Simulation summary

formula & space group & case & method & remark & result & measured \\
\hline
CuMnO$_{2}$ & P-1, No. 2 & ε$_{biax}$ = +2.4% in the (100) plane & DFT-PBE & - & net magnetic moment 0.00 μB per atom & - \\
WMo$_{2}$Si$_{6}$ & C222, No. 21 & - & hybrid DFT (HSE06) & - & calculated band gap 0.43 eV & - \\
zinc-blende HfC & F-43m, No. 216 & uniaxial [111] strain of -1.2% & rev-vdW-DF2 & - & lowest optical phonon at the zone centre (negative if imaginary) 549.4 cm⁻¹ & - \\
ordered Sc$_{0.5}$Al$_{0.5}$BN$_{2}$ & P3m1, No. 156 & - & SevenNet-0 (machine-learned potential) & - & elastic constant C11 257.5 GPa; elastic constant C12 173.1 GPa; elastic constant C13 133.4 GPa; elastic constant C33 517.5 GPa; elastic constant C44 -185.4 GPa & - \\
InGaAlSb3 & P3m1 & - & DFT-PBE & doubtful: it includes the strain energy of another functional's geometry & formation energy -0.14 eV per atom & - \\
ordered VW$_{0.5}$Mo$_{0.5}$S$_{4}$ & P-6m2, No. 187 & ε$_{biax}$ = +0.75% in the (0001) plane & rev-vdW-DF2 & - & density of states within about 0.4 eV of the Fermi level 0.315 states/eV per atom; spin polarisation near the Fermi level -17.86 %; largest spin moment on one atom 0.671 μB; energy relative to the unstrained cell 1.391 meV/atom; mean in-plane stress, positive in tension 1.845 GPa & - \\
B2 AgCd & - & - & PBE+D3(BJ) & - & volume 18.4 Å³ per atom & volume 18.46 Å³/atom (diffraction) \\
alpha-NaS & - & under an applied pressure of 1 GPa & DFT (LDA) & - & volume 20.5 Å³ per atom & NaS (R-3m) at ambient pressure: volume 26.23 Å³/atom (diffraction) \\
L12 ScPd$_{3}$ & Pm-3m, No. 221 & - & DFT-PBE & - & lowest optical phonon at the zone centre (negative if imaginary) 129.1 cm⁻¹ & - \\
ordered Cd$_{0.25}$Zn$_{0.75}$O & C2/m, No. 12 & - & DFT (LDA) & without LO-TO splitting & highest zone-center phonon frequency 519 cm⁻¹ & - \\
WMoPt$_{3}$Al$_{7}$ & P312, No. 149 & - & RPBE & - & density of states within about 0.4 eV of the Fermi level 0.443 states/eV per atom & - \\
Sr$_{2}$VGaO$_{5}$ & Ima2, No. 46 & - & PBE+U & - & lattice constant a 15.49 Å; lattice constant b 5.813 Å; lattice constant c 5.598 Å & - \\